Simulation summary

Compound & Space group & System & Functional & Remark & Result & experimental value \\
\hline
B$_{2}$Ga$_{2}$Ru$_{3}$ & Cmmm & - & r2SCAN & - & theoretical bandgap energy 0.0 eV & - \\
FeIr$_{6}$W & P4/mmm & - & HSE06 & - & theoretical bandgap energy 0.0 eV & - \\
β-zirconium monosilicide & Cmcm & - & HISS & - & mean atomic volume 17 Å³ per atom & volume 17.49 Å³/atom (diffraction) \\
CrCu$_{7}$ & Fm$\bar{3}$m & - & HSE06 & without LO-TO splitting & highest phonon wavenumber at q = 0 (without LO–TO splitting) 269 cm-1 & - \\
Ni$_{4}$S$_{4}$Zr & I$\bar{4}$2m & - & AM05 & - & electronic DOS in a window of about ±0.2 eV centered on the Fermi energy 0.837 states/eV per atom & - \\
LaMgPS & R$\bar{3}$m & - & HSE06 & - & theoretical bandgap energy 2.0 eV & - \\
Sr2Ca2SiGe & Imma & +3% biaxial strain in the (001) plane & r2SCAN & - & hole eff. mass (directional harmonic avg.) 0.578 m0; energy relative to the unstrained structure 7.605 meV per atom; mean in-plane normal stress in the tension-positive convention 1.254 GPa & - \\
cubic PbVO3 & Pm-3m & - & LDA+U & - & electronic DOS in a window of about ±0.2 eV centered on the Fermi energy 0.296 states/eV per atom; degree of spin polarisation around E$_{F}$ 100 %; highest spin magnetic moment among all atomic sites 1.133 μB & - \\
CoNiSn & F$\bar{4}$3m & - & PBEsol & not the ground state & calculated density 8.546 g/cm3; average nearest-neighbor distance ⟨d$_{NN}$⟩ 2.461 Å; cell parameter a 5.684 Å; average of the 4 shortest interatomic distances from the Co site 2.461 Å & - \\
Cd$_{2}$O$_{3}$Sn & P$\bar{3}$m1 & - & MACE-MPA-0 (machine-learned potential) & - & elastic stiffness coefficient c$_{44}$ 35.09 GPa; ν$_{VRH}$ 0.364; polycrystalline P-wave velocity 4.615 km/s; transverse elastic wave velocity in the polycrystal 2.135 km/s; Debye temperature from elastic constants 292.3 K & - \\
GeN & Pnnm & - & WC & - & mean atomic volume 15 Å³ per atom & - \\
Al$_{4}$Ga$_{4}$SSe$_{7}$ & P3m1 & +4.5% biaxial strain in the (0001) plane, other dimensions held & rVV10 & doubtful: the gap is so narrow that the bands may be crossed or inverted & theoretical bandgap energy 0.0 eV & - \\
PdSn$_{4}$ & Ccce & - & AM05 & doubtful & electronic DOS in a window of about ±0.2 eV centered on the Fermi energy 0.419 states/eV per atom & - \\
CaFeO$_{6}$SnSr & F$\bar{4}$3m & - & LAK & - & electronic DOS in a window of about ±0.2 eV centered on the Fermi energy 0.135 states/eV per atom; degree of spin polarisation around E$_{F}$ 100 %; highest spin magnetic moment among all atomic sites 3.578 μB & - \\
C$_{10}$H$_{14}$O$_{4}$Pt & P$\bar{1}$ & - & GLLB-SC & - & theoretical minimum vertical band gap 4.122 eV & - \\
Ba2LaTaO6 & R-3 & - & BLYP & - & mean atomic volume 17 Å³ per atom & - \\
rock-salt titanium(IV) carbide & Fm$\bar{3}$m & -0.5% uniaxial strain along [110] & PBEsol+DMFT & - & max. long-lived d moment (PM state) 0.000 μB; instantaneous d-shell moment (maximum over sites) 1.484 μB; ratio of the quasiparticle effective mass to the band mass 1.038 & - \\
selenium disulphide & P$\bar{3}$m1 & - & RPA@r²SCAN & - & E$_{form}$ 0.3 eV/atom & - \\
Ti4Mn2Rh4Au2Al3Ga & Fmm2 & -3% uniaxial strain along [010] & HSE06 & - & electronic DOS in a window of about ±0.4 eV centered on the Fermi energy 0.270 states/eV per atom & - \\
S$_{7}$SeTiW$_{3}$ & P3m1 & - & r²SCAN+D3(BJ) & - & electronic DOS in a window of about ±0.4 eV centered on the Fermi energy 0.158 states/eV per atom & - \\
LaIrAl & P-62m & - & SevenNet-l3i5 (machine-learned potential) & - & mean atomic volume 21 Å³ per atom & - \\
BaCu$_{3}$O$_{4}$ & Pm$\bar{3}$n & - & LDA (VWN) & - & electronic DOS in a window of about ±0.4 eV centered on the Fermi energy 0.666 states/eV per atom & - \\
Li2AgF3 & P-3m1 & at 4.5 GPa & PBEsol & doubtful: two programs disagree under PBEsol & conduction-band effective mass 1.10 m0 & - \\
CsSe$_{3}$ & P$\bar{1}$ & on the lattice of CsS3 & PBEsol & - & conduction-band effective mass 0.69 m0 & - \\